DFT results

- Hf₂AgN₃ (R-3m), (11-20) slab, 9.8-Å-thick slab: DFT-PBE E_vac − E_CBM 2.6 eV
- Ga₂AlIn₃P₃As₃ (Cm), (010) slab, 6.1-Å-thick slab: HSE06@PBE E_vac − E_CBM 4.6 eV
- ZnMgO₂ (P4/mmm), (110) slab, 12.7-Å-thick slab: PBEsol+D3(BJ) VBM depth below vacuum 4.4 eV
- rock-salt potassium fluoride, neutral fluorine vacancy (VF), F-rich environment, 32 atoms per supercell: DFT-PBEsol formation enthalpy 6.3 eV
- GaInNAs (P3m1), (11-20) slab, 3.7-Å-thick slab: revPBE theoretical direct gap E_g,dir 1.513 eV
- MoNbC₂ (P-3m1), neutral antisite niobium on the molybdenum sublattice (NbMo), 36-atom supercell, referenced to the pure elements: rev-vdW-DF2 (remark: doubtful: it includes the strain energy of another functional's geometry) formation enthalpy -0.5 eV
- LaBN₂ (P-1): DFT-PBEsol lattice parameter a 6.556 Å, b 6.834 Å, c 7.761 Å; vs expt.: a = 6.613, b = 6.87, c = 7.798 Å (diffraction, on the paper's own axes)
- ZnSiPAs (R3m), neutral zinc vacancy (VZn), 28-atom supercell, referenced to the pure elements: PET-OMat-S (machine-learned potential) formation enthalpy 2.5 eV
- MoWSi₄, (010) film, thickness ≈ 8 Å, indexed as {001} in the underlying tetragonal cell, Al substituted for the outermost Si: DFT-PBEsol average distance from each atom to its closest neighbor 2.587 Å, height difference Δz between the highest and lowest atoms 6.588 Å, distance from a substituent to the closest unsubstituted atom of the slab 2.622 Å
- WHfN₂ (P-6m2), (11-20) slab, 8.8-Å-thick slab: DFT-r2SCAN vacuum work function 4.3 eV
- tetragonal zirconia, (100) slab, 3.6-Å-thick slab: HSE06@PBE E_vac − E_CBM 1.9 eV; vs expt.: ZrO2 (phase not stated): electron affinity = 2.5 eV
- NbTaLi₂O₆ (R3): DFT-r2SCAN V/N 11 A^3/atom
- CrPI (R3m), sheet, 1-layer-thick film: DFT (LDA) total magnetic moment per atom 0.7 μB/atom
- CdMgAsCl (P3m1), (11-20) slab, 4.4-Å-thick slab: DFT-PBEsol surface energy 0.2 J m⁻²
- Zn₄SeTe₃ (Amm2): PBE+D3(BJ) (remark: doubtful: it includes the strain energy of another functional's geometry) enthalpy of formation -0.4 eV/atom
- Hf₂PS₂Cl (Pm), sheet, 1-layer-thick film: PBE+D3(BJ) average distance from each atom to its closest neighbor 2.534 Å, height difference Δz between the highest and lowest atoms 3.004 Å, lattice parameter a 3.649 Å, b 6.337 Å
- FeB-type TiSi (Pnma), neutral C interstitial, 32-atom cell, Ti-rich: DFT-PBE formation enthalpy 1.7 eV
- WMoTe3S, sheet: HSEsol (remark: doubtful: this k-mesh is coarse for a metal) vacuum work function 4.4 eV
- CsPbBr₃ (cesium lead bromide) (I4/mcm), neutral antisite bromine on the lead sublattice (BrPb), 30-atom supercell, referenced to the pure elements: MACE-MPA-0 (machine-learned potential) formation enthalpy 3.3 eV
- HfTi2GeO8 (P2/m), neutral O vacancy (next to 1 Hf and 2 Ti), 24-atom cell: B3LYP theoretical largest gap near E_F 1.953 eV, theoretical HOMO-LUMO energy gap ΔE_HL 1.554 eV, net magnetic moment of the simulation cell (spin only) 0.000 Bohr magnetons, largest on-site spin moment 0.448 Bohr magnetons
- HfV3Si4Ge4 (C222): SevenNet-0 (machine-learned potential) K_0 149 GPa
- Li2AuP (P-3m1), neutral Au vacancy, under +1.2% of biaxial strain in the (0001) plane (on the ordered crystal's own axes), 72-atom cell, from the pure elements: PBE+D3(BJ) (remark: doubtful: it includes the strain energy of another functional's geometry) formation enthalpy 0.9 eV
- SiO₂ (silica) (P1): DFT-PBE lattice parameter a 4.959 Å, b 7.139 Å, c 7.145 Å
- Ir₃Hf (Pm-3m), titanium dopant on a hafnium site (TiHf), 1 of 8 replaced: DFT (LDA) average DOS within approximately ±0.4 eV of the Fermi level 0.714 states/eV per atom